CAl4F6O (R3m) | mBEEF | hole effective mass mh* harmonically averaged over directions: 1.102 m_0
Cu2HgSiS2Te2 (Fmm2) | PET-OMAD-S (machine-learned potential) | min. optical phonon freq. at Γ (imag. as negative): 17.86 1/cm
RbTl3I4 (Cmmm) | evGW@r2SCAN | calculated lowest direct band-gap energy E_dir: 4.379 eV
MgCdSc3Ag (I4/mmm), (110) biaxial strain, ε = +1% | r2SCAN meta-GGA | calculated bandgap energy: 0.00 eV
K2InH5 (P4/mmm) | DFT (PBEsol) | elastic stiffness c33: 62.38 GPa | elastic stiffness c44: 9.61 GPa | Poisson's ratio (Hill): 0.252 | longitudinal sound velocity vl (polycrystalline): 3.638 km s⁻¹ | S-wave velocity of the polycrystalline material: 2.095 km s⁻¹ | Debye temperature from elastic wave velocities: 268.4 K
Ag2ZnGeSe3Te (Cm) | PET-OMat-S (machine-learned potential) (remark: without LO-TO splitting) | highest Γ-point phonon frequency: 241 1/cm
BaPdAs (P-6m2) | DFT (PBEsol) (remark: doubtful: the average over energy may be far from the value at the Fermi level itself, and can even change the other way) | average DOS within approximately ±0.2 eV of the Fermi level: 0.658 states/eV per atom
zircon-type LuVO4 (I41/amd), +1% uniaxial strain along [110] | r2SCAN meta-GGA | cell volume per atom: 12.9 Å³/atom; vs experiment: unstrained LuVO4 (I41/amd): volume 12.80 Å³/atom (298 K, diffraction)
C14H8N2Se3 (Pca2_1) | r2SCAN+D4 | calculated bandgap energy: 1.40 eV
PbRhF6 (R-3m) | PBEsol+DMFT | calculated bandgap energy: 0.90 eV
Al4ZrGeS10 (Amm2) | DFT-LDA (remark: doubtful: it includes the strain energy of another functional's geometry) | ΔEf: -1.04 eV/atom
KGaTe2 (I-42d) | MN15 | calculated lowest direct band-gap energy E_dir: 3.111 eV
FeRh2Al3 (P4/mmm), applied [100]–[001] shear of +1.8% | rSCAN | calculated bandgap energy: 0.00 eV
PtAg3 (Pm-3m) | DFT (PBEsol) | bulk modulus B: 153 GPa
V2MoSe4Te2 (P-6m2) | r2SCAN+rVV10 | ρ_calc: 6.180 g/cm3 | avg. NN distance rNN: 2.579 Å | length of lattice vector a: 3.412 Å | c lattice constant: 20.50 Å | mean V-site bond distance (CN = 6): 2.516 Å
K3NbO4 (I-42m) | DFT (PBEsol) | VRH shear modulus G: 11.03 GPa | aggregate Young's modulus Y (VRH): 29.93 GPa | elastic stiffness c11: 46.64 GPa | elastic stiffness c12: 27.44 GPa | elastic stiffness c13: 30.28 GPa
Ga3SbSTe5 (R3m) | vdW-DF | average DOS within approximately ±0.2 eV of the Fermi level: 0.294 states/eV per atom
ordered In0.6Ga0.4As (C2), at the lattice parameters of In3Ga2P5 | HSE06 hybrid DFT | calculated bandgap energy: 1.44 eV
La6Co2Mn (P-31m) | HISS | cell volume per atom: 31.4 Å³/atom
ZnHgSSe (P2/m) | r2SCAN meta-GGA (remark: doubtful: two programs disagree under PBEsol) | refractive index at 589 nm: 3.171 | 589 nm extinction coefficient: 0.493
LiCN (Pnma), applied [001]–[010] shear of +3.6% | TM | calculated lowest direct band-gap energy E_dir: 5.839 eV
In3CuO (P4/mbm) | MACE-MPA-0 (machine-learned potential) (remark: doubtful: it relaxed to a cell whose proportions differ from the given one's by over 8%) | elastic stiffness c44: 29.76 GPa | Poisson's ratio (Hill): 0.301
TiO2 (P6_3/mmc) | DFT (PBEsol) | cell volume per atom: 24.2 Å³/atom; vs experiment: TiO2 (P42/mnm): volume 10.39 Å³/atom (300 K, diffraction)
TaCo8 (I4/mmm) | r2SCAN meta-GGA (remark: doubtful: it includes the strain energy of another functional's geometry) | ΔEf: 0.02 eV/atom
VBr2Cl (Ama2) | PBEsol+DMFT | largest long-lived d-shell local moment in the paramagnetic state: 1.960 μB | max. d-shell μ_inst: 2.287 μB
CH2P4 (P1) | r2SCAN+D3(BJ) | cell volume per atom: 19.1 Å³/atom
β-Al2TiO5 (Cmcm), +2% uniaxial strain along [001] | DFT (PBEsol) | CBM effective mass: 2.32 m_0
Ti5Mo (P-3m1) | MS0 | calculated bandgap energy: 0.00 eV
In3Ga3PAs5 (R3), uniaxial [0001] strain of -0.5% | r2SCAN meta-GGA | length of lattice vector a: 7.149 Å | c lattice constant: 20.37 Å | ρ_calc: 5.299 g/cm3 | avg. NN distance rNN: 2.490 Å | minimum first-shell distance around P: 2.439 Å | distance from P to its farthest first-shell neighbor: 2.573 Å
LuPt5 (P6/mmm) | vdW-DF-cx | cell volume per atom: 17.7 Å³/atom
CoPt3Al12 (P4/mmm), (001) plane strained biaxially by -2.25%, remaining dimensions unchanged | r2SCAN meta-GGA | avg. NN distance rNN: 2.647 Å | minimum first-shell distance around Pt: 2.668 Å | distance from Pt to its farthest first-shell neighbor: 2.768 Å
Ba3FeSb2O6 (P-3m1) | HSE06 hybrid DFT | net magnetization: 0.29 μB per atom